Cs$_{2}$O$_{7}$P$_{2}$Sr (space group C2/c) was studied in DFT-r2SCAN, where its average volume per atom equals 17.4 Å3/atom. Experimentally, it has a volume of 17.33 Å³/atom (diffraction).

Within DFT-r2SCAN, Br$_{2}$CsISn (space group Pmc2$_{1}$) is found to have a ΔE$_{f}$ of -1.26 eV/atom.

ClFHK (space group Ima2) was studied in r2SCAN, for one domain at 0 K, where its abs(d$_{33}$) equals 20.7 pC/N.

In$_{7}$P$_{8}$Y (space group F-43m) was studied in DFT-r2SCAN, where its ΔE$_{f}$ equals -0.46 eV/atom.

Within DFT-PBEsol, GeO$_{8}$Zr$_{3}$ (space group I-42m) is found to have a largest e$_{33}$ over all crystal orientations of 1.81 C/m2, a maximum longitudinal piezoelectric strain coefficient of 26.6 pC/N, a maximum longitudinal piezoelectric voltage coefficient of 90.3 mV m/N, a maximum shear piezoelectric coefficient of 66.7 pC/N, a hydrostatic piezoelectric charge coefficient of 0.0 pC/N and a largest squared coupling factor of the longitudinal thickness mode of 5.0 %.

K$_{2}$MnP$_{2}$ (space group Ibam) was studied in r2SCAN, from the Fermi surface, where its direction-averaged plasma frequency equals 2.12 eV.

Within DFT-r2SCAN, MoMnGe (space group F-43m) is found to have a v$_{F}$ (rms) of 5.83 10⁵ m/s and an ω$_{p}$↑² − ω$_{p}$↓² (↑ majority spin, ↓ minority spin) of -18.5 eV².

YScB4 (space group P6/mmm) was studied in PBEsol with the coupling to phonons, where its Sommerfeld constant γ equals 6.28 mJ/(mol K²).

CdFHO (space group Pmn2$_{1}$) was studied in DFT-r2SCAN, where its hydrostatic piezoelectric charge coefficient equals 1.2 pC/N, its minimum principal converse piezoelectric coefficient d with the field along the polar axis equals -1.7 pC/N, its maximum shear piezoelectric coefficient equals 10.3 pC/N and its highest piezoelectric coupling k² for thickness-shear vibration equals 3.2 %.

Within r2SCAN+rVV10, Sr2GaNbO6 (space group I4/mmm) is found to have a calculated VBM–CBM gap of 3.51 eV. When Sr2GaNbO6 (I4/m) is measured, the band gap is 3.8 eV (powder, diffuse reflectance).

Within r2SCAN+rVV10, KSbSn (space group R-3m) is found to have a mass per unit volume of 4.29 g/cm³, an E$_{compound}$ − E$_{competing}$ phases of -47 meV/atom and an atomisation energy per atom of 2.83 eV/atom.

AuNaRa (space group Cmcm) was studied in DFT-PBEsol, where its logarithmic average phonon frequency ω$_{log}$ equals 6.3 meV and its λ × mean-squared phonon energy equals 19 meV².

ZnTe2O5 (space group Pbcn) was studied in DFT-r2SCAN, where its ΔE$_{f}$ equals -1.21 eV/atom.

C$_{4}$N$_{4}$NiZn (space group Cccm) was studied in DFT-HSE06, where its calculated VBM–CBM gap equals 4.31 eV.

HO$_{2}$V (space group Pmn2$_{1}$) was studied in r2SCAN+D4, where its maximum magnetic moment on an individual atom equals 1.54 μ_B, its spontaneous magnetization equals 0.72 T, its spin polarization ratio at the Fermi energy (absolute value) equals 100 % and its E(lowest non-FM order) − E(FM) equals 22 meV per magnetic atom.

Within DFT-r2SCAN, YAgSe2 (space group P212121) is found to have an average volume per atom of 24.9 Å3/atom.

Within r2SCAN+rVV10, Cs$_{2}$S$_{2}$O$_{3}$·H$_{2}$O (space group C2/m) is found to have a mass per unit volume of 3.72 g/cm³, an E$_{compound}$ − E$_{competing}$ phases of 25 meV/atom and an atomisation energy per atom of 3.92 eV/atom.

Within DFT-r2SCAN, B$_{4}$Rh$_{3}$Tc$_{4}$ (space group Fmmm) is found to have a ΔE$_{f}$ of -0.14 eV/atom.

GaIrSi (space group F-43m) (wavelength: 532, thickness: 10) was studied in DFT-PBE, where its smallest principal value of ħω_p equals 7.37 eV, its reflectance at 532 nm equals 43 %, its localised surface plasmon Q factor (−ε$_{1}$/ε$_{2}$) for 532 nm light equals 0.00, its L* equals 71, its a* (redness/greenness) equals 7 and its colour coordinate b* equals -10.

Within r2SCAN+rVV10, Li2HgCl4 (space group I-42m) is found to have a mass per unit volume of 3.57 g/cm³, an E$_{compound}$ − E$_{competing}$ phases of 55 meV/atom and an atomisation energy per atom of 2.84 eV/atom.

Within r2SCAN+D4, YCuTe2 (space group P21/m) is found to have a mass per unit volume of 6.13 g/cm³.

Within DFT-r2SCAN, O$_{3}$Rb$_{3}$Sb (space group P2$_{1}$3) is found to have an average volume per atom of 23.9 Å3/atom.

Within G₀W₀@r2SCAN, ClFSn (space group P2$_{1}$/m) (start: r²SCAN) is found to have a minimum direct gap from r²SCAN-based G₀W₀ of 5.34 eV and a direct QP gap minus fundamental QP gap (G_0W_0 from r2SCAN) of 0.28 eV.

α-ClNZr (space group Pmmn) was studied in DFT-HSE06, where its calculated VBM–CBM gap equals 2.92 eV. When ClNZr (R-3m) is measured, the band gap is 2.5 eV.